Computed values

formula; space group; system; theory; result; measured
K2Ba3Bi3 intermetallic; P63/mcm; -; r²SCAN+rVV10; energy of formation -0.92 eV per atom; -
Ca3Tm2Ge3O12; Ia-3d; -; r2SCAN; energy of formation -2.96 eV per atom; -
ScZr2C2O2; R-3m; -; r2SCAN; net moment 0.00 μB per atom; -
manganese antimonide Mn2Sb; F-43m; -; r2SCAN; volume 19.5 Å³ per atom; Mn2Sb (P4/nmm): volume 18.17 Å³/atom (diffraction)
Ti6PdZn; Pm-3; -; optB88-vdW; energy of formation -0.25 eV per atom; -
Rb6Al3H4F11; Pmmm; -; r2SCAN; "density 3.10 g/cm³; energy above competing phases 16 meV/atom; cohesive energy 4.08 eV/atom"; -
Hf2Te; P4/nmm; -; r2SCAN; "share of the equilibrium shape on its main form of face 88 %; flatness of the equilibrium shape 15.63; elongation of the equilibrium shape 1"; -
Nb10ZnAl4 intermetallic; P2/m; (111) face; r2SCAN; surface energy 2.40 J/m²; -